| Compound | Symmetry | Case | Theory | Remark | Result | measured |
|---|---|---|---|---|---|---|
| Ge2SSe2Te | P3m1 | - | rVV10 | without LO-TO splitting | highest zone-center phonon frequency 320 cm⁻¹ | - |
| Ti4S3O3 | C2 | - | PBEsol+DMFT | - | largest lasting moment of a d shell in the paramagnet 0.301 μB; largest instantaneous moment of a d shell 1.447 μB; mass enhancement of the quasiparticles 1.424 | - |
| platinum | Fm-3m | uniaxial [111] strain of +1% | SCAN+rVV10 | - | resistivity times mean free path, ρλ (in the basal plane) 3.393 10⁻¹⁶ Ω m²; resistivity times mean free path, ρλ (along c) 3.591 10⁻¹⁶ Ω m²; energy relative to the unstrained cell 0.447 meV/atom; uniaxial stress, positive in tension 1.235 GPa | - |
| Sc2AsSe | R-3m | - | LDA | - | volume 19.3 Å³ per atom | - |
| KB3S5 | P1 | +1.2% uniaxial strain along [010] | HSE06 | - | lattice constant a 5.478 Å; lattice constant b 6.132 Å; density 1.984 g/cm³; mean distance to the nearest neighbour 1.981 Å; shortest distance from B to its first shell of neighbours 1.765 Å; longest distance from B to its first shell of neighbours 1.956 Å | - |
| In4Sr3BaN4 | I4mm | - | PBEsol | - | formation energy -0.49 eV per atom | - |
| Al3P2As | Pmn21 | constrained to the Ga3P2As lattice | r²SCAN | - | computed band gap 1.61 eV | - |
| VHf2MoC4 | Pmmm | - | rev-vdW-DF2 | - | density of states within about 0.2 eV of the Fermi level 0.441 states/eV per atom | - |
| ZnCdTe2 | R3m | - | HISS | - | computed smallest direct gap 2.041 eV | - |
| ZnLaSi | P63/mmc | - | PBEsol | - | lowest optical phonon at the zone centre (negative if imaginary) 102.4 cm⁻¹ | - |
| Bi2Hg2RbCs | P4mm | - | LDA | - | lowest optical phonon at the zone centre (negative if imaginary) 33.40 cm⁻¹ | - |
| Pb4GeSn3 | Amm2 | - | MACE-MPA-0 (machine-learned potential) | without LO-TO splitting | highest zone-center phonon frequency 182 cm⁻¹ | - |
| ZrHf3Y4P4 | C2/m | - | PBEsol | - | volume 20.0 Å³ per atom | - |
| dolomite CaMgC2O6 | R-3 | - | HISS | without LO-TO splitting | highest zone-center phonon frequency 1540 cm⁻¹ | highest zone-centre phonon = 1441 cm⁻¹ (295 K, Raman) |
| barium hexafluoroiridate(IV) | R-3m | -1.5% equibiaxial strain in (11-20) | r²SCAN | - | net magnetic moment 0.12 μB per atom | - |
| Tl2LaAcSeS3 | Pm | - | PBEsol | - | hole mass (harmonic mean over directions) 0.376 m_e; shear modulus (Hill average) 20.62 GPa; Young's modulus (Hill average) 53.05 GPa; highest zone-centre vibration of the computed cell 234.4 cm⁻¹; energy of mixing from AcLaTl2Se4 and AcLaTl2S4 in the P2/m structure -1.117 meV/atom; Poisson's ratio (Hill average) 0.286 | - |
| Zn3GaHf2 | R-3m | - | PET-OMAD-S (machine-learned potential) | - | formation energy -0.33 eV per atom | - |
| CoPS4 | C2/m | - | PBEsol+DMFT | - | largest lasting moment of a d shell in the paramagnet 0.027 μB; largest instantaneous moment of a d shell 1.287 μB | - |
| Bi2PbS4 | R-3m | - | GAM | - | hole mass (harmonic mean over directions) 0.720 m_e | - |
| CrB-type yttrium monosilicide | - | - | HISS | - | computed band gap 0.00 eV | band gap = 0 eV (metallic, no gap) |
| AgCuLa2Ca2P4 | Cm | - | r²SCAN | - | mean distance from the Ca site to its 4 nearest neighbours 2.833 Å | - |
| CsLi2Cl2I | P21/m | - | PBEsol | - | static dielectric constant 6.8 | - |
| SrCa2PbTeSe3 | Pm | - | PET-MAD-S 1.6 (machine-learned potential) | - | volume 29.7 Å³ per atom | - |
| GaNi2Co | P4/mmm | constrained to the PtNi2Ga lattice | PBEsol | - | density of states within about 0.2 eV of the Fermi level 1.212 states/eV per atom; mean Fermi velocity 1.774 10⁵ m/s; spin polarisation near the Fermi level -80.42 %; largest spin moment on one atom 1.418 μB | - |
| LaReSi2 | Cmcm | - | r²SCAN | - | formation energy -0.58 eV per atom | - |
| NiAuCo | I4mm | - | r²SCAN | - | net magnetic moment 0.88 μB per atom | - |
| AlGa2Sr4 | R-3m | - | PBEsol | - | bulk modulus 25 GPa | - |
| Pb2Br2ICl | Pm | - | optPBE-vdW | - | volume 38.1 Å³ per atom | - |
| strontium hexafluorosilicate | R-3 | - | PBEsol | doubtful: it relaxed to a cell whose proportions differ from the given one's by over 8% | lowest optical phonon at the zone centre (negative if imaginary) 54.24 cm⁻¹; mean electronic relative permittivity 1.871; long-wavelength refractive index (mean over directions) 1.368; birefringence (extraordinary less ordinary index) 0.002 | - |
| Nb2BaF6 | P-31m | - | LDA | - | volume 14.2 Å³ per atom | - |
| Cu2ZrTe3 | C2/m | at 6 GPa | r²SCAN | without LO-TO splitting | highest zone-center phonon frequency 255 cm⁻¹ | - |
| ZrVC2 | P63/mmc | - | PBEsol | - | formation energy -0.65 eV per atom | - |